{"compound": "RbCO3", "space_group": "R-3c", "method": "DFT-r2SCAN", "remark": "without LO-TO splitting", "highest Γ-point phonon frequency [cm-1]": 1440}
{"compound": "cubic PtRb2", "space_group": "Fm-3m", "method": "PBE0", "calculated direct band gap [eV]": 3.012}
{"compound": "Cs3LuBrCl5", "space_group": "P1", "method": "DFT-r2SCAN", "volume [Å^3/atom]": 38.5}
{"compound": "tetragonal SnAg2MgSe4", "space_group": "I-42m", "method": "DFT-PBEsol", "VRH shear modulus G [GPa]": 12.73, "E_VRH [GPa]": 35.29, "elastic stiffness constant C11 [GPa]": 59.99, "elastic stiffness constant C12 [GPa]": 47.67, "elastic stiffness constant C13 [GPa]": 46.37, "elastic stiffness constant C33 [GPa]": 63.82}
{"compound": "tetragonal Fe3Zr8Ge", "space_group": "P422", "method": "DFT (LDA)", "magnetic moment [μB per atom]": 0.12}
{"compound": "tetragonal Mg4CsP3", "space_group": "P4/mmm", "method": "PET-OMat-S (machine-learned potential)", "elastic stiffness constant C44 [GPa]": 8.48, "Poisson's ratio from the Hill-averaged bulk and shear moduli": 0.242, "longitudinal wave velocity of the polycrystalline aggregate [km/s]": 4.569, "isotropic aggregate VS [km/s]": 2.665, "elastic-constant Debye temperature TD [K]": 298.5}
{"compound": "tetragonal FeMn", "space_group": "P4/mmm", "method": "DFT-r2SCAN", "incompressibility [GPa]": 314}
{"compound": "tetragonal VBa2O4", "space_group": "I4/mmm", "method": "PET-OMat-S (machine-learned potential)", "incompressibility [GPa]": 89}
{"compound": "WOCl4", "space_group": "I4", "method": "rVV10", "frequency of the lowest Γ-point optical mode (negative values denote imaginary frequencies) [cm-1]": 83.46}
{"compound": "ScIn2AlN4", "space_group": "Cmmm", "method": "TASK", "electron effective mass m* [m_0]": 0.19}
{"compound": "rhombohedral CGe2Si2", "space_group": "R3m", "method": "DFT-PBEsol", "elastic-constant Debye temperature TD [K]": 426.4}
{"compound": "tetragonal Ni4ZrTiHfSb4", "space_group": "I-4", "method": "DFT-PBEsol", "directionally averaged hole effective mass (harmonic mean) [m_0]": 0.698, "VRH shear modulus G [GPa]": 67.67, "E_VRH [GPa]": 171.8, "maximum phonon frequency at Γ (simulation cell) [cm-1]": 264.8, "alloy formation enthalpy from the I-42m parent compounds Hf2ZrNi4Sb4 and Ti2ZrNi4Sb4 [meV/atom]": 2.295, "Poisson's ratio from the Hill-averaged bulk and shear moduli": 0.269}
{"compound": "AlB2-type CaSi2", "method": "DFT-r2SCAN", "frequency of the lowest Γ-point optical mode (negative values denote imaginary frequencies) [cm-1]": -52.74}
{"compound": "beta-PtO2", "space_group": "Pnnm", "system": "-4.5% uniaxial strain along [001]", "experiment": "unstrained PtO2 (α, P-3m1): highest zone-centre phonon 560 cm⁻¹ (Eg, highest of Raman-active modes only, Raman scattering)", "method": "DFT-r2SCAN", "remark": "without LO-TO splitting", "highest Γ-point phonon frequency [cm-1]": 709}
{"compound": "tetragonal TaCa2O4", "space_group": "I4/mmm", "system": "at 2 GPa", "method": "DFT (LDA)", "N(E) within ~0.2 eV of EF [states/eV per atom]": 0.321}
{"compound": "3R-WS2", "space_group": "R3m", "system": "+2.25% shear strain between [11-20] and [0001]", "experiment": "WS2 (P63/mmc): highest zone-centre phonon 438 cm⁻¹ (at 300 K, by infrared reflectance, on a pressed pellet)", "method": "rVV10", "remark": "without LO-TO splitting", "highest Γ-point phonon frequency [cm-1]": 412}